According to PBE, HfNi₂Al₂ (No. 57) has a lattice constant a of 7.618 Å, a lattice constant b of 7.312 Å and a lattice constant c of 5.165 Å.
According to r2SCAN, Hf₂ZrTiSi₄ (No. 6) (+1.5% biaxial strain in the (001) plane) has a lattice constant a of 5.277 Å, a lattice constant b of 3.796 Å, a lattice constant c of 6.744 Å, a density of 7.478 g/cm³, a mean distance to the nearest neighbour of 2.577 Å and a shortest distance from Ti to its first shell of neighbours of 2.636 Å.
At the PBE level, Ga₃Al₄As₇ (No. 160) (R3m order with 29% unlike pairs) shows a lowest optical phonon at the zone centre (negative if imaginary) of 35.52 cm⁻¹.
According to HSE06@PBE, strontium germanate (SrGeO₃) (No. 155) (at 10 GPa) has a calculated smallest direct gap of 3.484 eV. When SrGeO3 (cubic perovskite, Pm-3m) at ambient pressure is measured, the smallest direct gap is 3.5 eV.
At the HSE06@PBE level, WMoSe3Te (P3m1) (-0.8% biaxial strain in the (0001) plane) shows a calculated band gap of 1.22 eV.
At the PBEsol level, K2TaVO6 (P4/mmm) (at 4 GPa) shows a volume of 11.6 Å³ per atom.
According to PBEsol, Ga₂S₂Te (No. 109) (+1.2% biaxial strain in the (001) plane) has a static permittivity of 9.6.
According to mBJ, ScLiH₂F₂ (No. 160) (remark: doubtful) has a hole mass (harmonic mean over directions) of 2.748 m_e.